Crystal & Symmetry & Case & Method & Remark & E$_{form}$ [eV per atom] & experiment \\
\hline
MnCoSeTe & - & 2D form & revPBE & doubtful: it includes the strain energy of another functional's geometry & -0.2 & - \\
GeSi7C8 & R3m & - & DFT-PBE & - & -0.2 & - \\
CdI2-type rhodium ditelluride & - & - & DFT (LDA) & - & -0.4 & - \\
Hg$_{4}$GaVO$_{8}$ & F222 & - & vdW-DF-C09 & doubtful: it includes the strain energy of another functional's geometry & -1.3 & - \\
thorium dioxide & Fm$\bar{3}$m & - & DFT-PBEsol & - & -4.0 & formation enthalpy -1226 kJ/mol (298 K) \\
RhCo & P$\bar{6}$m2 & - & DFT-PBE & - & 0.0 & - \\
MgPb$_{2}$S$_{2}$Se & P3m1 & - & DFT (LDA) & - & -0.7 & - \\
HfCrN$_{2}$ & P$\bar{6}$m2 & - & RPBE & - & -0.7 & - \\
Ti6GaSb & P-6m2 & - & PET-OMat-S (machine-learned potential) & - & -0.3 & - \\
Ba2S3 & I41md & - & PBE+D3 & - & -1.8 & - \\
cesium strontium bromide & Pnma & - & DFT-PBE & - & -2.1 & - \\
β-Ge3N4 & P63/m & - & DFT-PBE & - & 0.0 & Ge3N4 (phase not stated): formation enthalpy -67 kJ/mol (298 K) \\